Simulation summary

formula	space group	system	functional	remark	result	expt.
Li2CaMn3O8	R-3m, No. 166	-	DFT-PBE	-	net magnetic moment μ 0.64 μB per atom	-
WSTe	Pm	-3% uniaxial strain along [010], other dimensions held	r2SCAN+D3(BJ)	-	mean nearest-neighbour distance 2.525 angstrom; smallest first-neighbour distance of tungsten 2.387 angstrom; longest W bond length in the first coordination shell 2.895 angstrom	-
Mg3Cu2O5	Immm, No. 71	-	DFT-r2SCAN	doubtful: it includes the strain energy of another functional's geometry	ΔH_f -1.97 eV atom⁻¹	-
silicon dioxide	Fddd, No. 70	-	PBE+D3	-	calculated minimum direct band gap 6.838 eV	SiO2 (P42/mnm): optical gap 8.75 eV (single crystal, 290 K, optical absorption threshold)
γ-silicon nitride	Fd-3m, No. 227	(001) plane strained biaxially by +1.5%, remaining dimensions unchanged	DFT-r2SCAN	-	mean nearest-neighbour distance 1.818 angstrom; smallest first-neighbour distance of silicon 1.793 angstrom; longest Si bond length in the first coordination shell 1.902 angstrom	-
brookite TiO2	Pbca	-3% uniaxial strain along [001]	DFT-PBE	doubtful	CBM effective mass 1.73 m_e	unstrained TiO2 (anatase, I41/amd): electron mass 1 m_e (smallest effective mass, slightly oxygen-deficient)
TiIr3O8	P2/m, No. 10	-	SevenNet-0 (machine-learned potential)	-	ΔH_f -1.33 eV atom⁻¹	-
NaCuS	P4/nmm, No. 129	-	DFT-PBEsol	-	ΔH_f -0.65 eV atom⁻¹	-
In4Ga3P6As	Cm, No. 8	-	DFT-r2SCAN	-	CBM effective mass 0.09 m_e	-
SnSi2GeO8	P1, No. 1	-	r2SCAN+D3(BJ)-ATM	-	CBM effective mass 0.61 m_e	-
HfZr3O8	Cmmm, No. 65	-	r2SCAN+D3(BJ)	-	atomic volume 12.7 Å³/atom	-
rutile germanium oxide	P4_2/mnm, No. 136	(100) in-plane biaxial strain of -1%	rigid-ion Morse (force field)	-	E_strain 3.218 meV/atom; mean in-plane normal stress in the tension-positive convention -5.528 GPa	-